Computed values

BaSi(PO$_4$)$_2$ (space group C2/m, #12) by r²SCAN+rVV10 -> bulk elastic modulus 92 GPa
Cu$_2$ZnSiSeS$_3$ (space group Cm, #8) by DFT-HSE06 -> computed smallest direct band-gap energy E$_g$,dir 2.28 eV, computed band-gap energy (incl. SOC) 2.27 eV
SnW$_2$Se$_6$ (space group C2/m, #12) by r²SCAN+rVV10 -> net magnetic moment μ 0.00 μB/atom
Fe$_3$RhO$_6$ (space group Pna2$_1$, #33) by r²SCAN+U -> E(lowest collinear) − E(noncollinear) 5.5 meV per magnetic atom, non-collinear energy gain ΔE at fixed cell and atomic positions 6.3 meV per magnetic atom, energy lowering from the most stable planar or collinear to a non-coplanar spin structure 0.0 meV per magnetic atom, E(trial's own order) − E(lowest order found, collinear or not) 5.5 meV per magnetic atom, angle between moments on the nearest non-collinearly aligned neighbours 18 °, resultant moment per magnetic site with spin orientations relaxed 0.50 Bohr magnetons
Sc$_4$Si$_3$ (space group I-43m, #217) by DFT-r2SCAN -> volumetric mass density 3.22 g/cm³, decomposition energy ΔE$_d$ (compound minus competing phases) 283 meV/atom, cohesive energy 4.85 eV per atom, DOS at the Fermi level 0.64 per eV per atom
Ti$_4$CO$_2$ (space group C2/m, #12) by r²SCAN+rVV10 -> formation energy per atom -1.94 eV per atom
Fr$_2$KSb (space group F-43m, #216) by DFT-HSE06 -> computed smallest direct band-gap energy E$_g$,dir 1.20 eV
AlCrO$_4$F (space group C2/m, #12) by r²SCAN+rVV10 -> net magnetic moment μ 0.00 μB/atom
(111) NaIn$_3$ surface (space group Pm-3m, #221) by DFT-r2SCAN -> vacuum work function 3.50 eV
Ta$_2$Nb$_6$Ge (space group R-3, #148) by DFT-r2SCAN -> net magnetic moment μ 0.00 μB/atom
Cs$_2$MnF$_5$ (space group P4/mmm, #123) by r²SCAN+U -> formation energy per atom -3.01 eV per atom
CoMo$_2$F$_{12}$ (space group P-1, #2) by r²SCAN+U+rVV10 -> magnetization 0.06 T, E(lowest non-FM order) − E(FM) -4 meV per magnetic atom
AgBiHg$_4$S$_3$ (space group P-43m, #215) by r²SCAN+rVV10 -> average volume per atom 27.6 Å³ per atom
Y$_4$Ge (space group Pbcm, #57) by DFT-r2SCAN -> formation energy per atom -0.41 eV per atom
LiBeSc5V2N8 (space group P3m1), double counting: fixed, bands: r2scan, kelvin: 600 by r²SCAN+DMFT at 600 K with a fixed double counting -> smaller of the magnetic-ion shares of the valence and conduction band edge states in DMFT, taken as 0 when no gap exists or a wide band sets it 0.00 %
NiTe$_7$O$_{15}$ (space group P1, #1) by HSE06+D3 -> computed smallest direct band-gap energy E$_g$,dir 2.30 eV, volumetric mass density 5.72 g/cm³, decomposition energy ΔE$_d$ (compound minus competing phases) 92 meV/atom
zinc-blende BP (space group F-43m) by r²SCAN+rVV10 -> formation energy per atom -0.49 eV per atom; vs experiment: formation enthalpy -115 kJ/mol, or -0.598 eV per atom (give or take 0.024, from β-rhombohedral boron and white phosphorus, at 298 K, by fluorine combustion calorimetry)
Ti$_2$VO$_6$ (space group P2$_1$/c, #14) by r²SCAN+U -> formation energy per atom -3.01 eV per atom
CsCl-type LaIn (space group Pm-3m) by DFT-r2SCAN -> average volume per atom 31.0 Å³ per atom
AuGaHfO$_3$ (space group P2$_1$/c, #14) by r²SCAN+rVV10 -> formation energy per atom -2.47 eV per atom
NaBaCd2GeBi (space group P21/m) by r²SCAN+rVV10 -> average volume per atom 27.6 Å³ per atom
NbPdS$_3$ (space group Immm, #71) by r²SCAN+rVV10 -> volumetric mass density 4.78 g/cm³, decomposition energy ΔE$_d$ (compound minus competing phases) 148 meV/atom, cohesive energy 4.87 eV per atom, DOS at the Fermi level 0.24 per eV per atom
hexagonal YPO4 (space group P6222) by DD-r²SCANH with spin-orbit coupling -> computed VBM–CBM gap 9.38 eV; vs experiment: YPO4 (I41/amd): optical gap 8.55 eV (powder, 7 K, exciton peak in VUV luminescence excitation spectrum)
La$_2$CuMnO$_6$ (space group P-1, #2) by r²SCAN+rVV10 -> formation energy per atom -2.78 eV per atom